Calculated properties

Ta4Ti3 in P6/mmm, No. 191, in the Ta4V3 lattice by HSE06 => calculated VBM–CBM gap 0.0 eV
CsRbAuAs in Ama2, No. 40 by DSH => calculated VBM–CBM gap 2.1 eV
Lu5YO9 in P3m1, No. 156, in the La5YO9 lattice by r2SCAN => calculated VBM–CBM gap 3.4 eV
CaMgSn2O6 in R3, No. 146 by LDA (VWN) => calculated VBM–CBM gap 2.7 eV
BaHfAs2O8 in C2/m, No. 12, at 8 GPa by HSE06 => calculated VBM–CBM gap 6.0 eV
Ca2AgCd in Fm-3m, No. 225, in the Ca2AgIn lattice by HSE06 => calculated VBM–CBM gap 0.0 eV
Ti2CoGa3 in P4/mmm, No. 123 by HSE06 => calculated VBM–CBM gap 0.0 eV
LaLuSbTe in R3m, No. 160 by MS1 => calculated VBM–CBM gap 0.0 eV
Fe2Si in P-3m1, No. 164, +0.5% (0001) biaxial strain by HISS => calculated VBM–CBM gap 0.0 eV
GaAl3AsSb3 in Amm2 by PBEsol => calculated VBM–CBM gap 0.0 eV
Zr2CTe in P63/mmc by r2SCAN => calculated VBM–CBM gap 0.0 eV
Al5NP4 in I-4, No. 82 by HSE06 => calculated VBM–CBM gap 2.2 eV
Cu2Zn3 in R-3m, No. 166 by HISS => calculated VBM–CBM gap 0.0 eV
HgS in Pmmn, No. 59 by HSE06 => calculated VBM–CBM gap 0.7 eV [measured: HgS (cinnabar (alpha), P3121): band gap 2.1 eV (direct)]
wurtzite ZnTe in P63mc, No. 186 by GW (G₀W₀@r²SCAN) => calculated VBM–CBM gap 2.5 eV [measured: ZnTe (P63mc): band gap 2.3 eV (nanostructure, micro-photoluminescence of single nanowires at room temperature)]
ScGe2 in Cmcm, No. 63 by mBEEF => calculated VBM–CBM gap 0.0 eV [measured: band gap 0 eV (a metal, no gap)]